Simulation summary

## monoclinic Bi2STe2 [C2/m]
HSEsol results
calculated energy gap: 0.71 eV
expt.: Bi2STe2 (R-3m): band gap = 0.22 eV (polycrystal, from the Seebeck coefficient against temperature)

## monoclinic Al5GaIn2N8 [Cm], neutral v_N (site 3 of 8), 32-atom cell
B3LYP results
remark: doubtful
calculated largest spacing between adjacent energy levels near the Fermi level: 2.873 eV
total spin moment ms of the cell: 0.500 μB
maximum atom-resolved spin moment: 0.036 μB

## CsRbRuCl4Br2 [I-4m2]
GGA-PBEsol results
Rb2RuCl4Br2–Cs2RuCl4Br2 mixing energy (I4/mmm endmembers as reference): 1.972 meV per atom
Poisson's ratio (Voigt–Reuss–Hill average): 0.281
speed of sound (longitudinal, polycrystalline): 2.327 km/s
polycrystalline shear wave velocity: 1.285 km/s
Debye temperature derived from elastic moduli: 138.8 K

## GaPSe4 [P-42c], Sn substituting for Ga, 1 in 4
rVV10 results
total spin moment ms of the cell: 0.920 μB
maximum atom-resolved spin moment: 0.116 μB

## MgCdZnTe3 [Cm], (010) surface, 8.9 Å film
HISS+SOC results
E_vac − E_CBM: 3.17 eV

## orthorhombic Cu3La2PtY2 [Pmm2]
vdW-DF2 results
volume per atom: 25.6 A^3/atom

## rhombohedral LaO12Sc3Sn2Sr2 [R3]
HLE16 results
hole conductivity effective mass (directional harmonic mean): 2.721 m_0

## rhombohedral HfPt2S6 [R-3]
optB88-vdW results
remark: doubtful: it includes the strain energy of another functional's geometry
E_form: -0.88 eV atom⁻¹